Q: What does PET-OMat-S (machine-learned potential) give for AlGa<sub>5</sub>Si<sub>6</sub>P<sub>6</sub> [#8]?
A: The polycrystalline longitudinal sound velocity is 6.807 km/s, the aggregate shear-wave velocity V<sub>S</sub> is 4.017 km/s and the Debye temperature Θ<sub>D</sub> from the average sound velocity is 482.3 K.

Q: What does r2SCAN+rVV10 give for Re substituting for Sc (Re<sub>Sc</sub>) in zircon scandium vanadate (sublattice concentration 1/6)?
A: The theoretical max. energy gap near E<sub>F</sub> is 1.521 eV and the theoretical E<sub>LUMO</sub> − E<sub>HOMO</sub> is 0.000 eV.
Measurements on undoped ScVO4 (I41/amd) find an optical gap of 3.49 eV (77 K, lowest band of the luminescence excitation spectrum).

Task: estimate the HSE06 hybrid DFT result for the CaHgO<sub>2</sub>(11-20) surface [#194] (film 8.9 angstroms in thickness).
Answer: EA 1.9 eV

Q: What does HISS give for Ba<sub>5</sub>Ge<sub>2</sub>Bi [#69]?
A: The average DOS within approximately ±0.4 eV of the Fermi level is 0.342 states/eV per atom.